Simulation summary

ZrGeSi4N8 in R3m by GFN1-xTB (tight binding) → theoretical energy gap 1.6 eV
MgHgSeTe in Pmm2 by PET-OMat-S (machine-learned potential) (remark: without LO-TO splitting) → top zone-centre optical mode 258 cm⁻¹
HfSi<sub>2</sub>O<sub>6</sub> in C222 by DFT-PBE → cell volume per atom 17 Å^3/atom
GeNiSi in F-43m by PET-OMat-S (machine-learned potential) → longitudinal acoustic velocity (polycrystalline average) 5.305 km s⁻¹, transverse sound velocity v<sub>t</sub> of the polycrystalline aggregate 2.220 km s⁻¹, Debye characteristic temperature from elastic data 306.5 K
WZ indium monophosphide by DFT-PBEsol → theoretical direct gap E<sub>g</sub>,dir 0.636 eV [experiment: InP (P63mc): band gap = 1.42 eV (nanostructure, 300 K, photoluminescence)]
GeSi<sub>5</sub>C<sub>6</sub> in P3m1 by DFT-PBE → lowest zone-center optical phonon frequency (negative if imaginary) 116.2 cm⁻¹
hexagonal gadolinium sesquioxide in P-3m1, (0001) plane strained biaxially by +0.5% by LDA (VWN) → magnetization M 2.8 μB/atom
ZrSi<sub>2</sub>C<sub>3</sub> in P3m1 by DFT (LDA) → cell volume per atom 12 Å^3/atom